HSE06 hybrid DFT gives La3RuTe in C2/m a density of states N(E) averaged over approximately EF ± 0.4 eV of 0.565 states/eV per atom.

DFT-LDA predicts that a neutral K vacancy (site 2 of 2) in K3Ta2PbO9 in P-3m1 (30-atom cell) has a density of states N(E) averaged over approximately EF ± 0.4 eV of 0.511 states/eV per atom.

HSE06 hybrid DFT predicts that the (001) surface plane of ScVO₃ (scandium vanadium oxide) in Pnma (5.0 Å film) has a magnetic moment per atom of 0.40 μB per atom.

MACE-MPA-0 (machine-learned potential) gives intermetallic Ta₆Ni₇ in R-3m a second-order elastic constant C44 of 67.73 GPa, a VRH Poisson's ratio of 0.325, a polycrystalline longitudinal sound velocity of 4.729 km s⁻¹, a transverse sound velocity vt of the polycrystalline aggregate of 2.409 km s⁻¹ and an elastic Debye temperature θD of 333.8 K.

vdW-DF3-opt1 predicts that intermetallic LaYAl₂ (110) in P4/mmm (10.3 Å film) has a work function φ of 3.20 eV.

DFT (PBEsol) predicts that a (100) film of TiPt5 (about 10 Å thick, with Ir for the outermost Pt) has a work function φ of 5.29 eV.

HSE06 hybrid DFT gives Sc₂AsS in R-3m (remark: doubtful: it includes the strain energy of another functional's geometry) an enthalpy of formation of -1.84 eV per atom.

r2SCAN meta-GGA gives the (100) surface plane of ZrCoGe (zirconium cobalt germanide) in P4/nmm (3.8 Å film) a mean distance to the closest neighbouring atom of 2.391 angstrom, a film thickness t from the outermost nuclear positions of 2.440 angstrom and a min. internuclear distance of 2.342 angstrom.

DFT (PBEsol) gives Zn₃Hg₂Se₂Te₃ in Imm2 a mixing enthalpy with respect to Imm2 Zn₅Se₂Te₃ and Imm2 Hg₅Se₂Te₃ of 8.973 meV/atom.

r2SCAN meta-GGA gives Cu2SnS3 in Cmc21 a V/N of 20.0 Å^3/atom. In the lab, Cu2SnS3 (Cc) shows a volume of 20.11 Å³/atom (diffraction).

AM05 gives Na incorporated on the Ba sublattice (Na_Ba) (site 1 of 3) in Ba₅Ta₄O₁₅ (barium tantalum oxide) in P-3m1 (1 in 5) (remark: doubtful: the moment doesn't fit the electron count, so bands are partly filled on this k-mesh) a net spin magnetisation per cell of 0.518 Bohr magnetons and a max. atomic spin moment ms of 0.042 Bohr magnetons.

DFT (PBEsol) gives the (11-20) surface plane of Mn₂AuN (manganese gold nitride) in R-3m (4.3 Å film) (remark: doubtful) a density of states N(E) averaged over approximately EF ± 0.2 eV of 0.651 states/eV per atom, a spin polarization ratio near the Fermi energy of -18.70 % and a max. atomic spin moment ms of 2.925 Bohr magnetons.

DFT-LDA predicts that P substituting for As (site 2 of 2) in La6GeAs3S2 in P-1 (1 in 9) (remark: doubtful: it includes the strain energy of another functional's geometry) has an energy of substitution of -0.03 eV.

r2SCAN meta-GGA gives MgCd₄Zn₃S₈ (magnesium cadmium zinc sulfide) in Pm a cell parameter a of 5.644 angstrom, a unit-cell edge length b of 3.986 angstrom and a lattice parameter c of 16.16 angstrom.

DFT (PBEsol) predicts that neutral Pd on the Mg site (Pd_Mg) in MgPt₄PdSb (magnesium platinum palladium antimonide) in P4/mmm (28-atom cell, from the pure elements) has a defect formation energy of 2.37 eV.

HSE06 hybrid DFT gives the (11-20) surface of PtNiF2 in R-3m (4.2 Å film) a calculated band gap of 0.00 eV.